Calculated properties

[GLLB-SC] Ge3Si3N8 in C2, No. 5, lattice fixed to that of Zr3Si3N8: calculated band gap = 2.55 eV
[GFN1-xTB (tight binding)] AlB3N4 in Pm, No. 6: calculated band gap = 0.86 eV
[HSE06@PBE] monoclinic ZrO2: calculated band gap = 5.58 eV; vs measured: band gap 5.5 eV
[PW91] BaSe (barium selenide) in Fm-3m, No. 225, lattice fixed to that of BaS: calculated band gap = 1.71 eV; vs measured: unstrained BaSe (NaCl structure, Fm-3m): band gap 3.42 eV (2 K, indirect, X-Gamma)
[HSEsol] chalcopyrite GaCuTe2, lattice fixed to that of CuAlTe2: calculated band gap = 1.28 eV; vs measured: unstrained GaCuTe2 (chalcopyrite, I-42d): band gap 1.23 eV
[PBE] cubic LaCoO3 in Pm-3m, at 6 GPa: calculated band gap = 0.00 eV; vs measured: LaCoO3 (R-3c) at ambient pressure: band gap 0.3 eV
[rev-vdW-DF2] MgSnO2 (magnesium tin oxide) in P4/nmm, No. 129: calculated band gap = 1.55 eV
[LDA] MoSTe, nanosheet: calculated band gap = 1.02 eV